[MS1] ordered Sc₀.₂₅In₀.₂₅Al₀.₅N (I4̄): ΔHf = -1.10 eV/atom
[DFT (LDA)] GaCl3 (P-1): average volume per atom = 26.3 Å³ per atom; vs experiment: GaCl3 (C2/m): volume = 29.31 Å³/atom (diffraction)
[N12-SX] Ca3Mg3In2 (P-62m): calculated band-gap energy = 0.00 eV
[DFT (LDA)] Al₂ZrN₂ (R3̄m), on the lattice of Sc2ZrN2: calculated band-gap energy = 0.00 eV
[DFT-PBEsol] Li₂MgPbSe₃S (P1): bulk modulus = 32 GPa
[DFT-r2SCAN] ZrTiFeAl₃ (R3m) (remark: doubtful): average DOS within approximately ±0.4 eV of the Fermi level = 0.724 states/eV per atom, spin polarisation in the vicinity of the Fermi level = 9.47 %, highest Γ-point phonon frequency of the simulation cell = 509.0 cm-1, maximum local spin moment = 2.539 μ_B, alloy formation enthalpy from the R3̄m parent compounds Zr₂FeAl₃ and Ti₂FeAl₃ = 7.712 meV/atom
[DFT-PBEsol] B19 MoIr (Pmma), -2% uniaxial strain along [001]: calculated band-gap energy = 0.00 eV; vs experiment: unstrained MoIr (Pmma): band gap = 0 eV (a metal, no gap)
[DFT-HSE06] CaInSiH (P3m1), on the lattice of CaInGeH: lowest q = 0 optical phonon frequency ν_opt (minus sign if imaginary) = 116.0 cm-1
[GLLB-SC] TiRuAl₂ (F4̄3m): direction-averaged hole mass mh (harmonic mean) = 0.630 mₑ
[r2SCAN+rVV10] Li₂O (P3̄m1): density = 1.607 g/cm^3, mean NN distance = 1.900 Å, cell length a = 3.074 Å, c-axis length = 3.772 Å, mean distance d_avg of the 3 nearest atoms from the Li site = 1.900 Å; vs experiment: Li2O (Fm-3m): density = 2.013 g/cm³ (given as specific gravity)
[PET-OMAD-S (machine-learned potential)] B2NP (Pmn21): Hill-averaged shear modulus GH = 180.4 GPa, Young's modulus E in the Hill approximation = 425.3 GPa, Poisson's ratio (Hill) = 0.178, empirically estimated Vickers hardness = 27.25 GPa, polycrystalline P-wave velocity = 11.92 km/s, vt (polycrystal) = 7.455 km/s
[DFT-PBEsol] TaV5N3 (Cm): average DOS within approximately ±0.4 eV of the Fermi level = 0.588 states/eV per atom, Hill-averaged shear modulus GH = 151.4 GPa, Young's modulus E in the Hill approximation = 386.5 GPa, highest Γ-point phonon frequency of the simulation cell = 707.6 cm-1, alloy formation enthalpy from the P3̄1m parent compounds Ta₂N and V₂N = 28.59 meV/atom, Poisson's ratio (Hill) = 0.276
[DFT-PBEsol] Ga₄N₂PAs (R3m): lowest q = 0 optical phonon frequency ν_opt (minus sign if imaginary) = 53.46 cm-1
[DFT (LDA)] MgIn₃ (Pm3̄m): calculated band-gap energy = 0.00 eV
[v2-sregTM] Ag₂VPO₆ (C2/m), +2% biaxial strain in the (010) plane, other dimensions held: calculated Eg (direct) = 2.002 eV
[LAK] LiRuF₆ (R3̄) (remark: doubtful: it includes the strain energy of another functional's geometry): ΔHf = -2.43 eV/atom